Computed values

compound, symmetry, system, method, remark, result, expt.
Nb2SiC, P4/mmm, +1% biaxial strain in the (001) plane, DFT (PBEsol), -, average DOS within approximately ±0.2 eV of the Fermi level 0.538 states/eV per atom; average v_F 5.559 10⁵ m/s; E(ε) − E(0) 4.395 meV/atom; average of the two in-plane principal stresses (tension taken as positive) 4.975 GPa, -
ordered WGe0.5Si1.5, Amm2, "+3% biaxial strain in the (100) plane, other dimensions held", DFT (PBEsol), -, average DOS within approximately ±0.2 eV of the Fermi level 0.163 states/eV per atom; E(ε) − E(0) 39.80 meV/atom; average of the two in-plane principal stresses (tension taken as positive) 14.72 GPa, -
HgSiN2, P3m1, -, DFT (PBEsol), doubtful, average DOS within approximately ±0.2 eV of the Fermi level 0.085 states/eV per atom, -
HfSnVSe6, P3m1, -, DFT-LDA, -, average DOS within approximately ±0.2 eV of the Fermi level 0.355 states/eV per atom; DOS spin polarization near E_F 63.84 %; maximum local spin moment 1.213 μB, -
Sn4Au2NiCo, C2/m, -, DFT (r2SCAN), -, average DOS within approximately ±0.2 eV of the Fermi level 0.479 states/eV per atom, -
VLaO3, R-3c, on the lattice of LaNiO3, AM05, -, average DOS within approximately ±0.2 eV of the Fermi level 0.490 states/eV per atom; maximum local spin moment 0.001 μB, "unstrained VLaO3 (distorted perovskite, Pnma): ordered moment 1.3 μB (for V, neutron scattering)"
TiZr2HfN4, Pmm2, +0.75% uniaxial strain along [100], PW91, -, average DOS within approximately ±0.2 eV of the Fermi level 0.376 states/eV per atom, -
PbCr2GeI2, -, "sheet, +0.5% biaxial strain in its plane", DFT (PBEsol), doubtful, average DOS within approximately ±0.2 eV of the Fermi level 0.417 states/eV per atom; DOS spin polarization near E_F 66.43 %, -
Zn3Au, R-3m, -, DFT (PBE), -, average DOS within approximately ±0.2 eV of the Fermi level 0.275 states/eV per atom; average v_F 10.19 10⁵ m/s, -
HfMgCaGe2, Cmmm, -2% biaxial strain in the (001) plane, DFT (PBEsol), -, average DOS within approximately ±0.2 eV of the Fermi level 0.279 states/eV per atom; E(ε) − E(0) 8.251 meV/atom; average of the two in-plane principal stresses (tension taken as positive) -3.265 GPa, -
TaNb2Ru3, P4/mmm, -2.4% biaxial strain in the (100) plane, DFT (PBE), -, average DOS within approximately ±0.2 eV of the Fermi level 1.076 states/eV per atom; E(ε) − E(0) 18.60 meV/atom; average of the two in-plane principal stresses (tension taken as positive) -6.966 GPa, -
AlCuO2, P3m1, -, LDA+U, doubtful, average DOS within approximately ±0.2 eV of the Fermi level 0.105 states/eV per atom, -